{"compound": "AsIn3NP", "space_group": "P3m1, trigonal", "method": "revTPSS", "remark": "doubtful: it includes the strain energy of another functional's geometry", "formation energy from the elements [eV atom⁻¹]": 0.10}
{"compound": "CdZnO2", "space_group": "P3m1", "method": "PET-MAD-S 1.6 (machine-learned potential)", "cell volume per atom [A^3/atom]": 13.9}
{"compound": "Sc2YAlO6", "space_group": "R3", "method": "r²SCANh", "computed minimum vertical band gap [eV]": 6.033}
{"compound": "B8N7P", "space_group": "Pm, monoclinic", "system": "+0.8% uniaxial strain along [010]", "method": "DFT (PBEsol)", "cell length a [Å]": 4.585, "length of lattice vector b [Å]": 2.655, "unit-cell parameter c [Å]": 8.790, "mass per unit volume [g/cm3]": 3.398, "avg. NN distance rNN [Å]": 1.582, "shortest P nearest-neighbour distance [Å]": 1.772}
{"compound": "Fe3InO6", "space_group": "R3, rhombohedral", "method": "DFT-LDA", "remark": "doubtful: it includes the strain energy of another functional's geometry", "formation energy from the elements [eV atom⁻¹]": -1.69}
{"compound": "As2B5N3", "space_group": "Imm2, orthorhombic", "method": "PET-OMat-S (machine-learned potential)", "Hill shear modulus [GPa]": 163.8, "Hill-averaged Young's modulus [GPa]": 384.8, "Poisson's ratio (Hill)": 0.175, "aggregate compressional wave velocity VP [km s⁻¹]": 9.431, "vt (polycrystal) [km s⁻¹]": 5.921, "Debye temperature from elastic constants [K]": 942.2}
{"compound": "H2ZnO2", "system": "sheet, +1% biaxial strain in its plane", "method": "DFT (PBE)", "computed band gap [eV]": 2.30}
{"compound": "bcc Cs", "system": "+3% biaxial strain in the (111) plane", "method": "DFT (PBE)", "remark": "doubtful", "strain-induced change in total energy [meV per atom]": 1.066}
{"compound": "Si3CO8", "space_group": "C2", "method": "RPBE", "remark": "doubtful: it includes the strain energy of another functional's geometry", "formation energy from the elements [eV atom⁻¹]": -1.97}
{"compound": "As3GaIn2", "space_group": "P3m1, trigonal", "method": "DFT (PBE)", "cell length a [Å]": 4.277, "unit-cell parameter c [Å]": 10.49, "mass per unit volume [g/cm3]": 5.236, "avg. NN distance rNN [Å]": 2.584}
{"compound": "K2SnTe3", "space_group": "Cmce, orthorhombic", "method": "PET-OMAD-S (machine-learned potential)", "cell volume per atom [A^3/atom]": 35.0, "lab value": "volume = 36.01 Å³/atom (170 K, diffraction)"}
{"compound": "SnGeO4", "space_group": "P21/c", "system": "+0.5% biaxial strain in the (001) plane", "method": "GLLB-SC", "computed band gap [eV]": 2.93}
{"compound": "ordered Cd0.5Zn0.5S0.5Se0.5", "space_group": "Pmm2, orthorhombic", "system": "+2.4% uniaxial strain along [010]", "method": "r2SCAN meta-GGA", "mh* (harmonic average over directions) [mₑ]": 0.328}
{"compound": "NaFeAs", "space_group": "P4/nmm", "system": "+2.4% biaxial strain in the (001) plane", "method": "MACE-MPA-0 (machine-learned potential)", "cell volume per atom [A^3/atom]": 17.2}
{"compound": "AgAsClIn", "space_group": "P3m1, trigonal", "system": "-2% biaxial strain in the (0001) plane", "method": "HSE06@PBE", "computed minimum vertical band gap [eV]": 0.973}
{"compound": "4H-Ge", "space_group": "P6_3/mmc, hexagonal", "system": "+2% biaxial strain in the (0001) plane", "method": "DFT (PBEsol)", "cell length a [Å]": 4.098, "unit-cell parameter c [Å]": 13.06, "mass per unit volume [g/cm3]": 5.082, "avg. NN distance rNN [Å]": 2.474, "shortest Ge nearest-neighbour distance [Å]": 2.460, "distance from Ge to its farthest first-shell neighbor [Å]": 2.494, "lab value": "unstrained Ge (4-layer polytype, P63/mmc): a = 3.99, c = 13.107 Å (powder X-ray diffraction refinement); unstrained Ge (fcc, Fd-3m): density = 5.32 g/cm³ (293 K)"}